Simulation summary

Compound & Space group & System & Theory & Remark & Result & experiment \\
\hline
L12 NbRh$_{3}$ & - & - & GGA-PBE & - & near-Fermi-level density of states (DOS, window half-width ≈ 0.2 eV) 0.601 states/eV per atom; average Fermi velocity 4.982 10⁵ m/s; VRH shear modulus G 150.4 GPa; Young's modulus E in the Hill approximation 376.5 GPa; elastic constant C$_{11}$ 402.2 GPa; elastic constant C$_{12}$ 178.2 GPa & - \\
CGeSn$_{2}$ & No. 160 & - & PET-MAD-S 1.6 (machine-learned potential) & - & lowest optical-branch frequency at the BZ center (negative for an imaginary mode) 62.42 cm⁻¹ & - \\
MnP-type NiSi & Pnma & +1.2% uniaxial strain along [001] & GFN1-xTB (tight binding) & doubtful: it relaxed to a cell whose proportions differ from the given one's by over 8%; without LO-TO splitting & ω$_{max}$(Γ) 291 cm⁻¹ & NiSi (Pnma): highest zone-centre phonon = 398 cm⁻¹ (film, Raman scattering at room temperature) \\
Ga4TeSe2S & P3m1 & -3.6% biaxial strain in the (0001) plane & PBE+D3(BJ) & - & ε$_{⊥}$ (normal to the (0001) plane) 2.163 % & - \\
Ga3Al3P5As & Pmm2 & +0.5% uniaxial strain along [100] & HSE06@PBE & - & calculated minimum direct band gap 2.209 eV & - \\
Ga$_{4}$W & No. 71 & - & PET-OMat-S (machine-learned potential) & - & cell volume per atom 17.5 Å^3/atom & - \\
Co$_{3}$Cu$_{2}$Pd & No. 156 & - & r²SCAN & - & near-Fermi-level density of states (DOS, window half-width ≈ 0.2 eV) 0.612 states/eV per atom; spin polarization near E$_{F}$ -52.32 %; largest on-site spin moment 1.988 μ_B & - \\
Ca$_{5}$CdO$_{6}$ & No. 8 & - & GGA-PBEsol & - & shortest Ca–neighbor distance in the first coordination shell 2.259 angstrom; distance from calcium to the furthest atom in its first coordination sphere 2.398 angstrom & - \\
GeN$_{4}$Si$_{2}$ & No. 6 & (100) biaxial strain, ε = -1.6% & HSE06@PBE & - & calculated minimum direct band gap 5.073 eV & - \\
alpha-cristobalite germania & No. 92 & - & PET-OMat-S+D3(BJ) (machine-learned potential) & - & bulk modulus K 23 GPa & GeO2 (P42/mnm): bulk modulus = 247 GPa (powder, diamond-anvil X-ray diffraction) \\
Pb2CGe & Cm & - & GGA-PBE & - & cell volume per atom 25.7 Å^3/atom & - \\
FeMnNi$_{3}$Pt$_{3}$ & No. 115 & (001) biaxial strain, ε = +1.5% & GGA-PBE & - & magnetic moment per atom 1.25 μ_B/atom & - \\
Al$_{3}$AsNP & No. 156 & (0001) biaxial strain, ε = -1% & GGA-PBEsol & - & ε$_{⊥}$ (normal to the (0001) plane) 0.769 % & - \\
Pb2ZrTiO6 & P4mm & - & GGA-PBEsol & - & calculated E$_{g}$ 1.68 eV & - \\
Ti3Co3GeSi2 & P-62m & - & SevenNet-0 (machine-learned potential) & - & lowest optical-branch frequency at the BZ center (negative for an imaginary mode) 107.4 cm⁻¹ & - \\
Al$_{5}$As$_{4}$GaSb$_{2}$ & No. 1 & (100) biaxial strain, ε = +1% & DFT-LDA & - & effective mass of electrons 0.07 m_0 & - \\